Simulation summary

We ran HSE06@PBE on trigonal InGa2N3 in P3m1 and found that its calculated smallest valence-to-conduction band gap at the same k-point is 1.404 eV.

When Li6CSe in P-6m2 is calculated with GGA-PBEsol, the atomic volume is 13.4 A^3/atom.

When stishovite (silicon dioxide) in P42/mnm (+3% uniaxial strain along [100]) is calculated with r²SCAN, the calculated E_gap is 5.94 eV. In the lab, unstrained SiO2 (P42/mnm) shows an optical gap of 8.75 eV (single crystal, 290 K, optical absorption threshold).

When trigonal ordered W0.5Mo0.5S2 in P-3m1 is calculated with PBE+D3(BJ), the a-axis length is 3.151 angstrom, the c-axis lattice parameter is 24.20 angstrom, the D_calc is 6.513 g/cc and the mean distance to the closest neighbouring atom is 2.403 angstrom.